crystal	symmetry	system	theory	volume [Å³/atom]	observed
CdIn2SnAs4	I-42m	-	HSE06+D3	27.2	-
Mn2Fe3Al4	P-3m1	-	r²SCAN	13.1	-
Y3ReC3	Cmcm	-	r²SCAN	16.8	-
Zr2Au3Al4	P21/c	no spin	r²SCAN	17.5	-
Pt2Cu7	Cmcm	-	r²SCAN	12.4	-
In32P31N	P-43m	-	r2SCAN+rVV10	25.1	-
Sr2Ta2O7	Fd-3m	-	r²SCAN	13.7	Sr2Ta2O7 (Cmc21): volume = 13.84 Å³/atom (diffraction)
MgCuZn	Imma	-	r²SCAN	14.8	-